Simulation summary

At the optB86b-vdW level, δ-dinickel silicide shows an elastic constant C33 of 335 GPa, an elastic constant C44 of 53.0 GPa and an elastic constant C66 of 66.2 GPa.
According to PBE+U, BiVO2(SeO3)2 (space group P21/c) (remark: it relaxed far from the starting structure) has a lattice constant a of 7.110 Å, a lattice constant b of 7.211 Å, a lattice constant c of 28.355 Å and a cell angle β of 88.61 degrees.
According to hybrid DFT (HSE06), tin selenohypodiphosphate (space group P21/c) has a formation energy of -0.28 eV per atom.
According to PBEsol with its own U and V, sulvanite Cu3NbSe4 (space group P-43m) (on the r2SCAN structure) has a calculated band gap of 1.48 eV. Measurements on it find a band gap of 2.14 eV (powder, optical absorption).